Calculated properties

W3MoS2Se6 (Pm) by r²SCAN (remark: doubtful: it includes the strain energy of another functional's geometry) -> E_f -0.69 eV per atom
cubic BaZrO3 (Pm-3m), +0.75% uniaxial strain along [001] by r²SCAN -> average electron effective mass 0.52 m₀
AlSb (aluminum antimonide) (F-43m), at 4.5 GPa by PBEsol -> volume 27.1 Å3/atom; vs experimental value: AlSb (F-43m) at ambient pressure: volume = 28.86 Å³/atom (diffraction)
Ir₃Si (Pm-3m) by r²SCAN -> softest optical mode frequency at q = 0 (negative if unstable) 61.72 cm-1